CdZn5S6 (No. 156), (0001) plane strained biaxially by +3%, remaining dimensions unchanged; HSE06@PBE; calculated VBM–CBM gap 2.41 eV
ordered AlSe0.75S0.25 (No. 156); HSE06 hybrid DFT; calculated VBM–CBM gap 1.87 eV
Ga2AlAs3 (Imm2), -1.6% uniaxial strain along [010]; HSE06@PBE; calculated VBM–CBM gap 1.57 eV
MgGeN2 (No. 166); r2SCAN+D3(BJ); calculated VBM–CBM gap 3.11 eV; vs observed: MgGeN2 (Pna21): band gap 4.28 eV (film, optical transmittance)
ordered RuGe0.25Si0.75 (No. 146), biaxially strained by +3.6% in the (11-20) plane; DFT (PBE); calculated VBM–CBM gap 0.00 eV
ZnIn2S4 (No. 5); HSE06@PBE; calculated VBM–CBM gap 2.58 eV; vs observed: ZnIn2S4 (phase not stated): band gap 2.6 eV (single crystal, photoelectric measurements)
Cs2O6IBr (Cm), -1% biaxial strain in the (001) plane; revPBE+D3(BJ); calculated VBM–CBM gap 2.63 eV
Ta2VNbO10 (No. 38), pressure: 20 GPa; GLLB-SC; calculated VBM–CBM gap 3.37 eV